First-principles data

Compound	Symmetry	Case	Method	Remark	Highest Γ-point phonon frequency [cm^-1]	measured
WMo3	P4/mmm	-	PET-OMAD-S (machine-learned potential)	without LO-TO splitting	254	-
Al3NP2	P3m1	(11-20) in-plane biaxial strain of +0.8%	PBEsol	without LO-TO splitting	657	-
magnesite (MgCO3)	R-3c	-	PET-OMAD-S (machine-learned potential)	without LO-TO splitting	1434	highest zone-centre phonon = 1446 cm⁻¹ (single crystal, Raman)
VTiSi4	F222	-	PBEsol	without LO-TO splitting	470	-
zinc-blende GaSb	F-43m	-1% biaxial strain in the (001) plane	PBE	without LO-TO splitting	218	GaSb (F-43m): highest zone-centre phonon = 226 cm⁻¹ (by Raman scattering, on a bulk sample)
CaNi2Si2	I4/mmm	-	PET-OMAD-S (machine-learned potential)	without LO-TO splitting	357	-
zinc-blende beryllium monosulfide	F-43m	+0.8% axial strain in the [111] direction	PBEsol	without LO-TO splitting	576	-
rock-salt tantalum(IV) carbide	Fm-3m	(001) in-plane biaxial strain of +0.8%	LDA	without LO-TO splitting	582	-
AlSb	F-43m	at 6 GPa	PBEsol	without LO-TO splitting	346	AlSb (F-43m) at ambient pressure: highest zone-centre phonon = 319 cm⁻¹ (infrared reststrahlen reflectivity)
rock-salt hafnium(IV) carbide	Fm-3m	-	PET-OMAD-S (machine-learned potential)	without LO-TO splitting	400	-
calcite-type ScBO3	R-3c	at 1.5 GPa	PBEsol	without LO-TO splitting	1222	-
carbon	Fd-3m	(001) in-plane biaxial strain of -1%	PBEsol	without LO-TO splitting	1331	unstrained C (diamond, Fd-3m): highest zone-centre phonon = 1332 cm⁻¹ (single crystal, Raman)
HfNiSi	F-43m	-	vdW-DF-cx	without LO-TO splitting	311	-
Sc3PbC	Pm-3m	-	PBEsol	without LO-TO splitting	503	-
yttrium(III) phosphide	Fm-3m	-	PBE	without LO-TO splitting	241	-
InAl2P2As	I-4m2	-	PET-OMAD-S (machine-learned potential)	without LO-TO splitting	413	-
AlB2-type ZrB2	P6/mmm	-	PET-OMAD-S (machine-learned potential)	without LO-TO splitting	740	-
sodium yttrium sulfide	R-3m	-	PBEsol	without LO-TO splitting	272	highest zone-centre phonon = 279 cm⁻¹ (powder, Raman)
Ti2WAl5	P4/mmm	-	EAM (force field)	without LO-TO splitting	290	-
Li2AuSn	F-43m	at 4 GPa	PET-OMAD-S (machine-learned potential)	without LO-TO splitting	372	-
AlBAs2	P-4m2	-	PET-OMAD-S (machine-learned potential)	without LO-TO splitting	595	-
ordered Hf0.5Zr0.5B	P4/mmm	-	MACE-MPA-0 (machine-learned potential)	without LO-TO splitting	339	-
B1 columbium carbide	-	-	PET-OMAD-S (machine-learned potential)	without LO-TO splitting	519	zone-centre TO phonon = 17 THz (zone-centre optical mode, TO and LO not distinguished)
Cd2MgS3	Imm2	-	PBEsol	without LO-TO splitting	340	-